Simulation summary

Pb5CdS5Te (P1) by DFT (r2SCAN) → theoretical max. energy gap near E$_F$ 1.235 eV, theoretical HOMO-LUMO gap 1.235 eV
CdZn2O3 (P3m1), Ga substituting for Cd, 1 in 4 by DFT-PBE → theoretical max. energy gap near E$_F$ 0.202 eV, theoretical HOMO-LUMO gap 0.000 eV
wurtzite MgTe, substitutional I on the Te site (I$_{\mathrm{Te}}$), 1-in-18 replacement by DFT-PBEsol → theoretical max. energy gap near E$_F$ 2.207 eV, theoretical HOMO-LUMO gap 0.000 eV [expt.: undoped MgTe (β, wurtzite, P63mc): band gap 3.49 eV (direct)]
InAl3O6 (Cm), neutral In-on-Al antisite (site 2 of 3), 30-atom cell by hybrid DFT (HSE06) → theoretical max. energy gap near E$_F$ 4.635 eV, theoretical HOMO-LUMO gap 4.635 eV
berndtite (SnS$_2$) (P-3m1, trigonal), substitutional Al on the Sn site (Al$_{\mathrm{Sn}}$), 1-in-18 doping, with -1.6% equibiaxial strain parallel to (0001) by r2SCAN+rVV10 → theoretical max. energy gap near E$_F$ 1.754 eV, theoretical HOMO-LUMO gap 0.000 eV [expt.: undoped SnS2 (berndtite, P-3m1): band gap 2.1 eV]
monoclinic CaTiSiO$_5$ (C2/c, monoclinic) by DFT (LDA) → theoretical max. energy gap near E$_F$ 3.063 eV, theoretical HOMO-LUMO gap 3.063 eV
rhombohedral Ga$_2$SeS (R3m, rhombohedral) by hybrid DFT (HSE06) → theoretical max. energy gap near E$_F$ 2.063 eV, theoretical HOMO-LUMO gap 2.063 eV
monoclinic MgScGaSnN$_4$ (Pm, monoclinic), +3.6% biaxial strain in the (100) plane, indexed on the ordered cell by DFT (LDA) → theoretical max. energy gap near E$_F$ 1.029 eV, theoretical HOMO-LUMO gap 1.029 eV
triclinic MgH$_4$As$_2$O$_8$ (P-1, triclinic) by HSE06@PBE → theoretical max. energy gap near E$_F$ 5.405 eV, theoretical HOMO-LUMO gap 5.405 eV
trigonal Cu$_2$InGaO$_4$ (P-3m1, trigonal), neutral vacant In site (Va$_{\mathrm{In}}$), 32-atom simulation cell by DFT-PBEsol → theoretical max. energy gap near E$_F$ 0.448 eV, theoretical HOMO-LUMO gap 0.000 eV
monoclinic BiSbO$_4$ (C2/c, monoclinic), substitutional Pb on the Bi site (Pb$_{\mathrm{Bi}}$), 16.7% Pb doping by HSE06@PBE → theoretical max. energy gap near E$_F$ 2.406 eV, theoretical HOMO-LUMO gap 0.889 eV, net spin magnetization integrated over the cell 1 Bohr magnetons, maximum atom-resolved spin moment 0.189 Bohr magnetons
8H-ZnS (P63mc), N substituting for S (site 4 of 4), 12.5% N by hybrid DFT (HSE06) → theoretical max. energy gap near E$_F$ 0.434 eV, theoretical HOMO-LUMO gap 0.000 eV, net spin magnetization integrated over the cell 0.999 Bohr magnetons, maximum atom-resolved spin moment 0.586 Bohr magnetons [expt.: undoped ZnS (8H, P63mc): band gap 3.83 eV]
orthorhombic SnGeO$_4$ (Pnc2, orthorhombic), neutral vacant Sn site (Va$_{\mathrm{Sn}}$), 24-atom simulation cell by PBE+D3 (remark: doubtful) → theoretical max. energy gap near E$_F$ 0.410 eV
monoclinic Pb$_3$ZrTi$_2$O$_9$ (Pm, monoclinic), substitutional Bi on the Pb site (Bi$_{\mathrm{Pb}}$) (4-fold site), 1-in-6 replacement by hybrid DFT (HSE06) → theoretical max. energy gap near E$_F$ 3.021 eV, theoretical HOMO-LUMO gap 0.000 eV
trigonal Pb$_6$SeTe$_5$ (P-3m1, trigonal), substitutional Sb on the Pb site (Sb$_{\mathrm{Pb}}$) (site 3 of 3), 1-in-18 replacement by AM05 → theoretical max. energy gap near E$_F$ 0.587 eV, theoretical HOMO-LUMO gap 0.000 eV
PbAl2SnO6 (R3), P substituting for O (site 1 of 2), 8.33% P by HSE06@PBE → theoretical max. energy gap near E$_F$ 0.812 eV, theoretical HOMO-LUMO gap 0.812 eV, net spin magnetization integrated over the cell 0.996 Bohr magnetons, maximum atom-resolved spin moment 0.238 Bohr magnetons
anatase-type SnO$_2$ (I4$_1$/amd, tetragonal), substitutional F on the O site (F$_{\mathrm{O}}$), 1-in-20 replacement by DFT-PBE → theoretical max. energy gap near E$_F$ 1.192 eV, theoretical HOMO-LUMO gap 0.000 eV [expt.: undoped SnO2 (rutile, P42/mnm): band gap 3.5 eV]
monoclinic Li$_3$Cl$_2$Br (C2/m, monoclinic) by LAK → theoretical max. energy gap near E$_F$ 6.825 eV, theoretical HOMO-LUMO gap 6.825 eV
orthorhombic Na$_2$SeO$_4$ (Fddd, orthorhombic), neutral vacant Se site (Va$_{\mathrm{Se}}$), 28-atom simulation cell by HSEsol → theoretical max. energy gap near E$_F$ 3.231 eV, theoretical HOMO-LUMO gap 3.231 eV, net spin magnetization integrated over the cell 6 Bohr magnetons, maximum atom-resolved spin moment 1.296 Bohr magnetons
GaTe, Sb substituting for Te in a sheet, 1 in 18 by hybrid DFT (HSE06) → theoretical max. energy gap near E$_F$ 1.449 eV, theoretical HOMO-LUMO gap 0.371 eV, maximum atom-resolved spin moment 0.199 Bohr magnetons
rhombohedral SnSi$_4$C$_5$ (R3m, rhombohedral), neutral antisite C on the Si sublattice (C$_{\mathrm{Si}}$) (site 3 of 4), 40-atom simulation cell by DFT (LDA) → theoretical max. energy gap near E$_F$ 0.546 eV, theoretical HOMO-LUMO gap 0.546 eV
orthorhombic GeSiO$_4$ (Cmmm, orthorhombic), +1% (001) epitaxial strain, {001} in tetragonal indexing by DFT (LDA) → theoretical max. energy gap near E$_F$ 2.774 eV, theoretical HOMO-LUMO gap 2.774 eV
trigonal Cd$_2$MgS$_3$ (P3m1, trigonal), substitutional P on the S site (P$_{\mathrm{S}}$) (next to 1 Cd and 3 Mg), 1-in-12 replacement by hybrid DFT (HSE06) → theoretical max. energy gap near E$_F$ 2.044 eV, theoretical HOMO-LUMO gap 0.000 eV, net spin magnetization integrated over the cell 1 Bohr magnetons, maximum atom-resolved spin moment 0.313 Bohr magnetons
zinc-blende BP (F-43m), neutral B-on-P antisite, 54-atom cell by DFT (r2SCAN) → theoretical max. energy gap near E$_F$ 1.217 eV, theoretical HOMO-LUMO gap 0.000 eV [expt.: undoped BP (zinc blende, F-43m): band gap 2.0 eV]
SnSiGeO6 (P1), neutral O vacancy (site 5 of 6), 27-atom cell by DFT-PBE → theoretical max. energy gap near E$_F$ 2.615 eV, theoretical HOMO-LUMO gap 2.615 eV
monoclinic Zn$_5$S$_3$Se$_2$ (Cm, monoclinic), neutral vacant S site (Va$_{\mathrm{S}}$) (site 3 of 3), 30-atom simulation cell by DFT-PBE → theoretical max. energy gap near E$_F$ 1.282 eV, theoretical HOMO-LUMO gap 1.282 eV
trigonal GaAl$_3$N$_4$ (P3m1, trigonal), neutral vacant Al site (Va$_{\mathrm{Al}}$) (site 1 of 3), 32-atom simulation cell by hybrid DFT (HSE06) → theoretical max. energy gap near E$_F$ 1.722 eV, theoretical HOMO-LUMO gap 1.005 eV, net spin magnetization integrated over the cell 3 Bohr magnetons, maximum atom-resolved spin moment 0.528 Bohr magnetons [expt.: Al0.75Ga0.25N (alloy, wurtzite, P63mc): band gap 5.25 eV (film, 300 K, deep-UV photoluminescence)]
B1 CaTe, neutral Te self-interstitial (Te$_{\mathrm{i}}$), 32-atom simulation cell by DFT-PBEsol → theoretical max. energy gap near E$_F$ 1.268 eV, theoretical HOMO-LUMO gap 1.268 eV [expt.: undoped CaTe (Fm-3m): optical gap 4.1 eV]
SnSiO4 (I-4), F substituting for O, 12.5% F by SCAN → theoretical max. energy gap near E$_F$ 1.390 eV, theoretical HOMO-LUMO gap 0.889 eV
orthorhombic ZrO$_2$ (Ccce, orthorhombic), neutral vacant O site (Va$_{\mathrm{O}}$), biaxial ε$_∥$ = +2% on (110), 24 atoms/cell by HSE06@PBE → theoretical max. energy gap near E$_F$ 3.713 eV, theoretical HOMO-LUMO gap 1.960 eV [expt.: undoped ZrO2 (phase not stated): band gap 5.8 eV]
alpha-cristobalite SiO2 (P43212), Sn substituting for Si, 1 in 8 by HSE06@PBE → theoretical max. energy gap near E$_F$ 5.980 eV, theoretical HOMO-LUMO gap 5.980 eV [expt.: undoped SiO2 (hexagonal, P3121): band gap 8.9 eV (direct)]
CuGaO2 (Pna21) by hybrid DFT (HSE06) → theoretical max. energy gap near E$_F$ 1.304 eV, theoretical HOMO-LUMO gap 1.304 eV [expt.: optical gap 1.47 eV (at an unstated temperature, by diffuse reflectance, on a powder)]